zinc silicon nitride in P3m1, trigonal, +2% biaxial strain in the (10-10) plane / PBE / mean electron mass: 0.19 electron masses
fluorite-type strontium chloride / LDA / calculated band gap: 5.1 eV [expt.: band gap = 7.5 eV]
rhombohedral aluminum carbide in R$\bar{3}$m, rhombohedral / r²SCAN / mean electron mass: 0.35 electron masses
zinc-blende gallium phosphide, at 2 GPa / PBEsol / elastic constant C44: 68.36 GPa / Poisson's ratio (Hill average): 0.259 / longitudinal speed of sound in a polycrystal: 6.226 km/s / transverse speed of sound in a polycrystal: 3.549 km/s / elastic Debye temperature: 435.0 K [expt.: GaP (F-43m) at ambient pressure: Poisson's ratio = 0.305 (298 K), longitudinal speed of sound = 6.32 km/s (298 K), transverse speed of sound = 3.75 km/s; GaP (sphalerite, F-43m) at ambient pressure: Debye temperature = 446 K; GaP (zincblende, F-43m) at ambient pressure: C44 = 70.3 GPa (300 K)]
Föppl-structure lithium peroxide, +1.5% biaxial strain in the (11-20) plane / PBEsol / lowest optical phonon at the zone centre (negative if imaginary): 119.7 cm⁻¹
wurtzite boron phosphide / PBE+D3 / volume: 12 Å³ per atom [expt.: BP (F-43m): volume = 11.68 Å³/atom (diffraction)]
AlInN$_2$ in R3m, rhombohedral, +0.8% biaxial strain in the (0001) plane / r²SCAN / mean electron mass: 0.16 electron masses
lanthanum bromide in P6$_3$/m, hexagonal, on the lattice of LaCl3 / PET-OMAD-S (machine-learned potential) / elastic constant C44: 26.55 GPa / Poisson's ratio (Hill average): 0.340 / longitudinal speed of sound in a polycrystal: 3.242 km/s / transverse speed of sound in a polycrystal: 1.596 km/s / elastic Debye temperature: 177.2 K
ZnCsCl$_3$ in Pm$\bar{3}$m, cubic / PBEsol / energy of formation: -1.5 eV per atom
palladium in Fm$\bar{3}$m, cubic / r²SCAN / electron-phonon coupling constant λ: 0.394 / electrons' mean free path at 300 K: 7.825 nm
GaInZnSe$_4$ in I$\bar{4}$, tetragonal / PBEsol / density: 5.394 g/cm³ / mean distance to the nearest neighbour: 2.458 Å / lattice constant a: 5.537 Å / lattice constant c: 11.36 Å / mean distance from In to its 4 nearest neighbours: 2.602 Å / mean distance from Ga to its 4 nearest neighbours: 2.428 Å
InF3 in R-3c / PBEsol (remark: without LO-TO splitting) / top optical phonon: 582 cm⁻¹
silica in Cc, monoclinic / PET-OMAD-S (machine-learned potential) / volume: 15 Å³ per atom [expt.: volume = 14.74 Å³/atom (diffraction)]
K$_3$BrO in Pm$\bar{3}$m, cubic / LDA / hole mass (harmonic mean over directions): 1.048 m_e
Al$_2$PSb in P$\bar{4}$m2, tetragonal, +2.4% uniaxial strain along [110] / PBEsol / energy relative to the unstrained cell: 2.958 meV/atom / uniaxial stress, positive in tension: 1.674 GPa
Zr2CP in P-3m1 / PBEsol / resistivity times mean free path, ρλ (mean over directions): 13.37 10⁻¹⁶ Ω m² / resistivity times mean free path, ρλ (in the basal plane): 12.45 10⁻¹⁶ Ω m² / resistivity times mean free path, ρλ (along c): 15.70 10⁻¹⁶ Ω m² / Poisson's ratio (Hill average): 0.326 / longitudinal speed of sound in a polycrystal: 6.621 km/s / transverse speed of sound in a polycrystal: 3.362 km/s
AlYN$_2$ in P3m1, trigonal / LDA / volume: 14 Å³ per atom
AlScN$_2$ in R$\bar{3}$m, rhombohedral / PBE / volume: 10 Å³ per atom
chalcopyrite silver aluminum telluride / PET-OMAD-S (machine-learned potential) / bulk modulus: 47 GPa
MgCd3Te4 in P-43m / PBE+D3 / hole mass (harmonic mean over directions): 0.232 m_e
half-Heusler LiZnAs in F-43m, at 16 GPa / GW (G0W0@PBE) / calculated smallest direct gap: 2.526 eV [expt.: LiZnAs (F-43m) at ambient pressure: band gap = 1.51 eV]
rock-salt barium sulfide, -1% biaxial strain in the (001) plane / PET-OMAD-S (machine-learned potential) / energy relative to the unstrained cell: 2.265 meV/atom / mean in-plane stress, positive in tension: -1.168 GPa
TaZr$_2$C$_3$ in I4/mmm, tetragonal / PBEsol / energy of formation: -0.9 eV per atom
TaW$_7$ in Pm$\bar{3}$, cubic / PBEsol / shear modulus (Hill average): 124.6 GPa / Young's modulus (Hill average): 328.5 GPa / elastic constant C11: 593.3 GPa / elastic constant C12: 154.5 GPa / elastic constant C44: 83.74 GPa / Poisson's ratio (Hill average): 0.318
rock-salt BaSe in Fm-3m / PBEsol / elastic constant C44: 15.57 GPa / Poisson's ratio (Hill average): 0.259 / longitudinal speed of sound in a polycrystal: 3.737 km/s / transverse speed of sound in a polycrystal: 2.131 km/s / elastic Debye temperature: 215.1 K
HgMgSe$_2$ in R3m, rhombohedral / PET-OMAD-S (machine-learned potential) (remark: without LO-TO splitting) / top optical phonon: 266 cm⁻¹
AlRu$_2$Nb$_3$ in P4/mmm, tetragonal / PBEsol / density of states within about 0.2 eV of the Fermi level: 0.778 states/eV per atom / shear modulus (Hill average): 74.20 GPa / Young's modulus (Hill average): 197.1 GPa / elastic constant C11: 353.7 GPa / elastic constant C12: 102.2 GPa / elastic constant C13: 143.8 GPa
ScInN2 in R3m, at 10 GPa / LDA (VWN) / hole mass (harmonic mean over directions): 0.966 m_e
Al$_2$InNAs$_2$ in I$\bar{4}$m2, tetragonal, +2% biaxial strain in the (001) plane / LDA / energy relative to the unstrained cell: 6.131 meV/atom / mean in-plane stress, positive in tension: 2.688 GPa
TiHf$_3$B$_8$ in P6/mmm, hexagonal / PBEsol / density: 9.828 g/cm³ / mean distance to the nearest neighbour: 2.007 Å / lattice constant a: 6.201 Å / lattice constant c: 3.399 Å / mean distance from Ti to its 12 nearest neighbours: 2.451 Å / mean distance from Hf to its 12 nearest neighbours: 2.474 Å
TiW3Al2C2 in P3m1 / PBEsol / density of states within about 0.2 eV of the Fermi level: 0.406 states/eV per atom / shear modulus (Hill average): 122.3 GPa / Young's modulus (Hill average): 304.8 GPa / elastic constant C11: 332.9 GPa / elastic constant C12: 82.08 GPa / elastic constant C13: 159.8 GPa
YKO$_2$ in R$\bar{3}$m, rhombohedral / PBEsol (remark: without LO-TO splitting) / top optical phonon: 470 cm⁻¹